We ran r²SCAN on SmCrB4 [Pbam] and found that its volume per atom is 10 Å³/atom.
When CaNiO3 [R-3c] is calculated with r2SCAN+U, the calculated E_g (insulating spin channel) is 1.84 eV.
We ran HSE06 on Ag3ScF7 [Cm] and found that its calculated minimum direct band gap is 0.20 eV.
We ran r²SCAN on Y2Ga3Sn [Pmm2] and found that its total DOS at the Fermi energy calculated with SOC is 0.30 per eV per atom.
We ran r2SCAN shifted to the HSE06 gap+SOC on BaBi2S4 [Cmcm] and found that its refractive index for 589 nm light polarised parallel to the a-axis is 4.21, its refractive index for 589 nm light polarised parallel to the b-axis is 4.01 and its refractive index n_c at 589 nm is 3.92.
We ran r²SCAN on Mg2In8Sn [C2/m] and found that its nearest-neighbour In–In distance is 2.96 Å, its Mg–In nearest-neighbor distance is 3.01 Å and its In–Sn nearest-neighbor distance is 3.05 Å.
When ordered K1.5Na0.5S [Ibam] is calculated with r2SCAN+rVV10, the electron DOS mass m_de is 0.34 m_0, the effective density of states in the conduction band at 300 K is 5e+18 cm⁻³, the energy separation to the next conduction band is 1.45 eV, the hole effective mass m_h* is 11 m_0, the effective hole mass for density of states calculations is 9.3 m_0 and the N_V (300 K) is 7.1e+20 cm⁻³.
When SrY2O4 [Pnma] is calculated with HSE06, the calculated band gap is 5.3 eV. Experiment gives it a band gap of 6.1 eV (vacuum-ultraviolet reflectance).